Calculated properties

Q: What does r2SCAN give for Y₃Co₃Ge in Cmcm?
A: The volume is 18 Å3/atom.

Task: estimate the r2SCAN result for Zr3NbMg2C2 in P-3m1 (P3m1 order with 0% unlike pairs).
Answer: volume 18 Å3/atom

Task: estimate the r2SCAN result for Ag₂CdS₂ in P2₁/c.
Answer: volume 21 Å3/atom

Q: What does rVV10 give for C₅H₈BrIN₂OS in P1̄?
A: The volume is 13 Å3/atom.
As measured, it has a volume of 13.41 Å³/atom (294 K, diffraction).

Task: estimate the revTPSS result for L12 Pt₃Sn in Pm3̄m (-2% uniaxial strain along [111]).
Answer: volume 16 Å3/atom
When unstrained Pt3Sn (Pm-3m) is measured, the volume is 16.00 Å³/atom (diffraction).

Task: estimate the rev-vdW-DF2 result for VSn₃S₂Se₆ in P3m1.
Answer: volume 24 Å3/atom

Q: What does HSE06+D3 give for C₃H₃ClN₂O₃ in P2₁/m?
A: The volume is 12 Å3/atom.

Q: What does PBEsol give for Sc₂In₃AlN₆ in P3m1 (+1.2% biaxial strain in the (0001) plane)?
A: The volume is 12 Å3/atom.

Task: estimate the r2SCAN+rVV10 result for Sc₅HfCu₄ in P4/mmm.
Answer: volume 18 Å3/atom

Task: estimate the PBEsol result for LaPd₄Al₃ in C2/m (+2% biaxial strain in the (0001) plane) (remark: doubtful: it relaxed to a cell whose proportions differ from the given one's by over 8%).
Answer: volume 18 Å3/atom

Task: estimate the HSE12s result for CrIn12 in Im-3 (remark: not the ground state; doubtful).
Answer: volume 26 Å3/atom

Q: What does HSE06 give for Ir₇Ag in Fm3̄m?
A: The volume is 14 Å3/atom.

Q: What does r2SCAN give for fcc cobalt metal (spins parallel)?
A: The volume is 11 Å3/atom.
As measured, Co (Fm-3m) has a volume of 11.13 Å³/atom (diffraction).

Task: estimate the rVV10 result for C₂N₄O₄Te₃ in C2/c (+1% uniaxial strain along [100]).
Answer: volume 17 Å3/atom

Task: estimate the r2SCAN result for Cr3Si-type V₃Ge.
Answer: volume 13 Å3/atom
Measurements on it find a volume of 13.69 Å³/atom (diffraction).

Task: estimate the PBEsol result for Rb₂SiSb₂ in Ibam (+0.5% biaxial strain in the (010) plane).
Answer: volume 38 Å3/atom

Task: estimate the optPBE-vdW result for Ge₃Bi₂Te₆ in R3m (at 2 GPa).
Answer: volume 30 Å3/atom
In experiments on Ge3Bi2Te6 (R3m) at ambient pressure, the volume is 28.37 Å³/atom (diffraction).

Task: estimate the r2SCAN result for CrPt2In in P4/mmm (+1.2% biaxial strain in the (001) plane).
Answer: volume 16 Å3/atom

Q: What does MACE-MPA-0 (machine-learned potential) give for B6P3AsSb2 in P3m1?
A: The volume is 14 Å3/atom.

Task: estimate the HSE06 result for CaAu₂Sn₇ in I4/mmm.
Answer: volume 26 Å3/atom

Task: estimate the PET-OMat-S (machine-learned potential) result for Mn₃Fe₂Co₂ in Cm.
Answer: volume 11 Å3/atom

Q: What does HISS give for ScGe2 in Cmcm (-0.8% biaxial strain in the (001) plane)?
A: The volume is 18 Å3/atom.

Q: What does HSE06 give for TiGe2 in I4/mmm?
A: The volume is 16 Å3/atom.
Experiment gives TiGe2 (Fddd) a volume of 15.97 Å³/atom (diffraction).

Task: estimate the r2SCAN result for Hf₃Nb₄N₇ in R3̄m (at 6 GPa).
Answer: volume 11 Å3/atom

Task: estimate the r2SCAN result for ordered Ta₀.₅Nb₀.₅MnNi₂ in P4/mmm (+1% uniaxial strain along [001]).
Answer: volume 13 Å3/atom

Q: What does GFN1-xTB (tight binding) give for B₇NP₆ in I4̄m2 (+1.5% biaxial strain in the (001) plane)?
A: The volume is 11 Å3/atom.

Q: What does PBEsol give for Sc₂S₂Te in Immm?
A: The volume is 24 Å3/atom.

Q: What does r2SCAN give for Ga4NP3 in P3m1?
A: The volume is 18 Å3/atom.

Q: What does TM give for alpha-uranium disilicide?
A: The volume is 17 Å3/atom.
As measured, it has a volume of 18.14 Å³/atom (diffraction).

Task: estimate the PBEsol result for In in Pa-3.
Answer: volume 26 Å3/atom
Experiment gives In (I4/mmm) a volume of 26.14 Å³/atom (diffraction).

Task: estimate the EAM (force field) result for Co₄NiCu₃ in R3̄m (at 7.5 GPa).
Answer: volume 11 Å3/atom

Task: estimate the BEEF-vdW result for Pd₃Te₂ in Cmcm.
Answer: volume 21 Å3/atom